Simulation summary

Within PBEsol, Ge substituting for Al (next to 3 Al) in La2Al3In [Pmm2] (1 in 12) is found to have a lattice parameter a of 4.309 Å, a b of 4.497 Å, a unit-cell parameter c of 7.809 Å, a mean dopant-site bond length (CN = 3) of 2.556 Å and a relative change in mean atomic volume of 3.693 %.
Within PBEsol, In₅AlAs₆ [Cm] is found to have a lattice parameter a of 14.11 Å, a b of 4.250 Å and a unit-cell parameter c of 12.04 Å.
Within PBE, the Ga_Si defect in ScZnSi [P6̄m2] (1 in every 12 substituted) is found to have a lattice parameter a of 4.195 Å, a unit-cell parameter c of 3.272 Å, a mean dopant-site bond length (CN = 3) of 2.439 Å and a relative change in mean atomic volume of 0.649 %.
Li₄Au₂GaAs [Cm] was studied in PBEsol, where its lattice parameter a equals 7.526 Å, its b equals 4.342 Å, its unit-cell parameter c equals 7.646 Å, its theoretical density equals 7.972 g cm⁻³, its average nearest-neighbor distance ⟨d_NN⟩ equals 2.626 Å and its mean As–neighbor distance (14 nearest neighbors) equals 2.859 Å.
Na5Cd2As3 [I4/mmm] was studied in r2SCAN, where its lattice parameter a equals 4.684 Å and its unit-cell parameter c equals 21.39 Å.
Mg₃As₂ [Pn3̄m] was studied in r2SCAN, where its lattice parameter a equals 6.163 Å, its theoretical density equals 3.160 g cm⁻³, its average nearest-neighbor distance ⟨d_NN⟩ equals 2.669 Å and its mean As–neighbor distance (6 nearest neighbors) equals 2.669 Å. In the lab, it shows a = 6.1 Å (diffraction). In the lab, Mg3As2 (phase not stated) shows a density of 3.148 g/cm³ (298 K).
Within LDA, Zn substituting for Li in ilmenite-type LiAsO3 [R-3] (25% Zn) is found to have a lattice parameter a of 4.914 Å, a unit-cell parameter c of 13.89 Å, a mean dopant-site bond length (CN = 3) of 2.010 Å and a relative change in mean atomic volume of 4.672 %.
Within PBE, the Zr_La defect (site 2 of 2) in cubic La₂O₃ (1 in every 16 substituted) is found to have a lattice parameter a of 11.32 Å, a mean dopant-site bond length (CN = 6) of 2.166 Å and a relative change in mean atomic volume of -2.113 %.
YScIn₂N₄ [Pmmm] was studied in PBEsol, where its lattice parameter a equals 3.284 Å, its b equals 4.705 Å and its unit-cell parameter c equals 6.585 Å.
Within PBEsol, P substituting for C in Ti2CO [R-3m] (1 in 7) is found to have a lattice parameter a of 3.056 Å, a unit-cell parameter c of 15.12 Å, a mean dopant-site bond length (CN = 6) of 2.301 Å and a relative change in mean atomic volume of 4.226 %.
The Ge_Bi defect in BiSbTe₃ [R3m] (1 in every 7 substituted) was studied in rVV10, where its lattice parameter a equals 4.411 Å, its unit-cell parameter c equals 31.07 Å, its mean dopant-site bond length (CN = 6) equals 3.122 Å and its relative change in mean atomic volume equals -1.530 %.
The Sb_Te defect (site 2 of 2) in Te [C2] ((112̄0)-oriented, in-plane biaxial strain of +1.5%, 1 of 24 sites doped) was studied in PBE+D3(BJ), where its lattice parameter a equals 7.569 Å, its b equals 4.281 Å, its unit-cell parameter c equals 6.050 Å, its mean dopant-site bond length (CN = 2) equals 2.957 Å and its relative change in mean atomic volume equals 0.130 %.
CrSBr [Pmmn] was studied in rev-vdW-DF2, where its lattice parameter a equals 3.522 Å, its b equals 4.708 Å, its unit-cell parameter c equals 7.978 Å, its theoretical density equals 4.116 g cm⁻³, its average nearest-neighbor distance ⟨d_NN⟩ equals 2.422 Å and its average layer spacing d_avg equals 7.978 Å. In the lab, CrSBr (Pmmn) shows a = 3.513, b = 4.746, c = 7.917 Å (single crystal, 15 K, synchrotron single-crystal X-ray diffraction, on the paper's own axes) and a density of 4.148 g/cm³ (single crystal, 100 K, single-crystal XRD).
Zn substituting for Ga (site 1 of 4) in InGa2AlAs4 [R3m] (1 in 12) was studied in r2SCAN, where its lattice parameter a equals 4.080 Å, its unit-cell parameter c equals 80.37 Å, its mean dopant-site bond length (CN = 4) equals 2.469 Å and its relative change in mean atomic volume equals -0.172 %.
La₂Al₃Si [P6̄m2] was studied in PBEsol, where its lattice parameter a equals 4.337 Å and its unit-cell parameter c equals 8.651 Å.
The In_Mg defect in ordered Mg₀.₅Zn₀.₅O [P4̄m2] (doped with 25% indium and biaxially strained by +2% in the (001) plane) was studied in PBE, where its lattice parameter a equals 3.350 Å, its unit-cell parameter c equals 4.628 Å, its mean dopant-site bond length (CN = 4) equals 2.130 Å and its relative change in mean atomic volume equals 5.027 %.